Computed values

[r2SCAN+rVV10] Cs2GeS3 (space group C2/m, no. 12): conduction-band effective mass at 22° from [101] = 1.3 m₀, electron effective mass along the b axis = 2.9 m₀, [10−1]-direction electron mass = 3.7 m₀
[r²SCAN] NbV5Sb2 (space group P-4m2, no. 115): smallest vanadium–vanadium separation d_min = 2.48 Å, Nb–V nearest-neighbor distance = 2.50 Å, V–Sb nearest-neighbor distance = 2.75 Å
[r²SCAN] Ti2GeSi3 (space group C222_1, no. 20): mean imaginary dielectric constant ε₂ due to interband transitions at wavelengths of 800 to 2500 nm = 24
[r²SCAN] SrMg3Ir (space group P4/nmm): average Bader volume per Sr atom = 23.9 Å3, average Bader volume per Mg atom = 11.3 Å3, average Bader volume per Ir atom = 71.2 Å3
[r2SCAN+rVV10] SrCaMnSe3 (space group Cmcm, no. 63): mean atomic volume = 26.1 Å^3/atom
[r²SCAN] Sr4ZrTi3O12 (space group Pmmm): average Bader volume per Sr atom = 16.0 Å3, average Bader volume per Zr atom = 9.3 Å3, average Bader volume per Ti atom = 6.7 Å3, average Bader volume per O atom = 13.1 Å3
[r2SCAN+rVV10] V2TeSe3 (space group Pm, no. 6): mean atomic volume = 21.8 Å^3/atom
[r²SCAN] Ca4Ag5Zn2 (space group P2/m, no. 10): principal component of the electric field gradient at the zinc site = 4.01 ×10²¹ V/m², Zn-site field-gradient asymmetry parameter = 0.29, Zn quadrupolar coupling constant C_Q (absolute value) = 11.8 MHz, position of the highest-frequency peak in the zinc NQR spectrum = 3.49 MHz
[r²SCAN] SrAu2Al3 (space group C2/m, no. 12): spectral width of the indefinite-permittivity range = 0.00 eV, mean imaginary dielectric constant ε₂ due to interband transitions at wavelengths of 800 to 2500 nm = 37
[r²SCAN] K2Rh3S4 (space group Fmmm, no. 69): separation of the two highest valence bands in the VBM spin channel = 0.00 eV
[r²SCAN] NaLi4Pa3Se8 (space group R-3m): net magnetization = 0.25 μB per atom
[r²SCAN] WMoPd4 (space group P4/mmm, no. 123): ΔE_f = -0.05 eV/atom
[r²SCAN] Nb5Rh (space group Cmmm, no. 65): CIELAB lightness L* = 86, a* = 0.00, CIE 1976 b* coordinate = 3, chroma (C*_ab) = 3
[r²SCAN] Ta5WRu4 (space group P4/mmm, no. 123): B_0 = 262 GPa
[r2SCAN+rVV10] POCl3 (space group Pnma): calculated smallest valence-to-conduction band separation at the same k-point = 5.07 eV
[r²SCAN] Tl2TcF7 (space group C2/c): ΔE_f = -2.23 eV/atom
[r²SCAN] BaAg (space group Pnma): mean atomic volume = 36.1 Å^3/atom [experiment: volume 35.86 Å³/atom (diffraction)]
[r2SCAN+rVV10] C14H6Cl2CuN2O8 (space group P-1): modulus of elasticity in shear = 5.2 GPa, modulus of elasticity = 13.9 GPa, ν = 0.35, mass per unit volume = 1.95 g/cc, bulk modulus of elasticity = 14.1 GPa, elastic anisotropy (universal index) = 5.8
[r2SCAN+U] Pb5MnSb2O11 (space group Cmcm, no. 63): electron effective mass for density of states calculations = 0.28 m₀, electron effective density of states (Nc) at 300 K = 3.8e+18 cm^-3, E(next same-spin CB) − E(lowest CB) = 1.33 eV, effective mass (holes) = 9.7 m₀, valence band DOS mass = 8.3 m₀, effective density of states for holes at T = 300 K = 6e+20 cm^-3
[r²SCAN] ReMnIr6 (space group P4/mmm, no. 123): net magnetization = 0.00 μB per atom
[r2SCAN shifted to the HSE06 gap] Th(SO4)(OH)2 (space group Pnma, no. 62): long-wavelength refractive index = 1.65, high-frequency relative permittivity = 2.72, n at 589 nm = 1.66, double refraction at long wavelengths = 0.019, birefringence at a wavelength of 589 nm = 0.019, Abbe number (ν_d) = 67
[r2SCAN+rVV10] SrAt2 (space group P-3m1): ΔE_f = -1.67 eV/atom
[r²SCAN] LiSrPd (space group P4/nmm, no. 129): Pd-site field-gradient asymmetry parameter = 0.00, Pd quadrupolar coupling constant C_Q (absolute value) = 89.8 MHz, position of the highest-frequency peak in the palladium NQR spectrum = 26.9 MHz
[r²SCAN] Ti3Ni2Ir2 (space group C2/m, no. 12): ⟨q_Bader⟩(Ti) = 1.43 e, ⟨q_Bader⟩(Ni) = -0.63 e, ⟨q_Bader⟩(Ir) = -1.52 e
[r²SCAN] Ca2Au4Al5 (space group Fmmm, no. 69): optical reflectivity R at 450 nm = 58 %, optical reflectivity R at 550 nm = 61 %, optical reflectivity R at 633 nm = 62 %, optical reflectivity R at 650 nm = 62 %
[r²SCAN] Fe3Pd4Cu (space group P4/mmm): principal component of the electric field gradient at the copper site = -0.65 ×10²¹ V/m², Cu-site field-gradient asymmetry parameter = 0.00, Cu quadrupolar coupling constant C_Q (absolute value) = 3.47 MHz, position of the highest-frequency peak in the copper NQR spectrum = 1.73 MHz
[r2SCAN+U] CoGaF5 (space group C2/c, no. 15): ⟨q_Bader⟩(Co) = 1.60 e, ⟨q_Bader⟩(Ga) = 2.23 e, ⟨q_Bader⟩(F) = -0.77 e
[r²SCAN] Cu2AuAsSe4 (space group I-42m): imaginary part of the interband dielectric function at 3 eV = 7.8, imaginary part of the interband dielectric function at 5 eV = 4.6
[r2SCAN+rVV10] Sb4AsTe7 (space group P-3m1, no. 164): ⟨q_Bader⟩(Sb) = 0.55 e, ⟨q_Bader⟩(As) = 0.09 e, ⟨q_Bader⟩(Te) = -0.33 e
[r²SCAN] Ti2V3Si4 (space group P2_1/c, no. 14): bulk resistivity times mean free path along the axis where the product is largest = 24.0 ×10⁻¹⁶ Ω m²
[r²SCAN] La3NiIr2Zn3 (space group P-62m, no. 189): optical reflectivity R at 450 nm = 57 %, optical reflectivity R at 550 nm = 57 %, optical reflectivity R at 633 nm = 58 %, optical reflectivity R at 650 nm = 58 %
[r²SCAN] Nb6SnTe (space group Pm-3): σ_abs/V for a small spherical nanoparticle in water at λ = 400–700 nm = 9.7 μm²/μm³, σ_abs/V for a small spherical nanoparticle in water at λ = 700–1350 nm = 3.6 μm²/μm³